- anti-NiAs-type NbN, under biaxial strain of -0.5% in the (11-20) plane: mBEEF atomic volume 10.4 Å3/atom [measured: unstrained NbN (P63/mmc): volume 10.55 Å³/atom (diffraction)]
- LaGaSe2 (P21): MACE-MPA-0 (machine-learned potential) (remark: without LO-TO splitting) highest-frequency Γ mode without LO–TO splitting 187 cm-1
- α-oxygen (O), under an applied pressure of 6 GPa: r2SCAN+D3(BJ) largest single-site spin moment (m_max) 0.658 Bohr magnetons
- CaSc2Se4 (I422): PBEsol (remark: without LO-TO splitting) highest-frequency Γ mode without LO–TO splitting 318 cm-1
- ordered Hf0.5Ti1.5SiC3 (P3m1): LDA calculated bandgap energy 0.74 eV
- Cu2CdTiSTe3 (Cm): SevenNet-0 (machine-learned potential) atomic volume 27.3 Å3/atom
- MgGeO3 (R32): rigid-ion Morse (force field) softest optical mode frequency at q = 0 (negative if unstable) 188.5 cm-1
- Pd4CuGaP (P4/mmm): HSE06 enthalpy of formation -0.62 eV atom⁻¹
- In4AsBi3 (P-43m), on the lattice of Ga4AsBi3: PBEsol (remark: without LO-TO splitting) highest-frequency Γ mode without LO–TO splitting 247 cm-1
- CaLaAuCu (P3m1): PET-OMat-S (machine-learned potential) elastic tensor component C44 16.79 GPa, Voigt-Reuss-Hill Poisson ratio ν_VRH 0.348, aggregate compressional wave velocity VP 3.303 km s⁻¹, S-wave velocity of the polycrystalline material 1.595 km s⁻¹, Debye temperature from elastic wave velocities 177.9 K
- NiPTe (P3m1): rVV10 atomic volume 19.4 Å3/atom
- Cs4TlBr5 (I4), under biaxial strain of +1% in the (001) plane: PBEsol softest optical mode frequency at q = 0 (negative if unstable) 29.72 cm-1, mean electronic dielectric constant ε∞ 2.948, n_avg (long-wavelength limit, mean over directions) 1.717, ne − no 0.003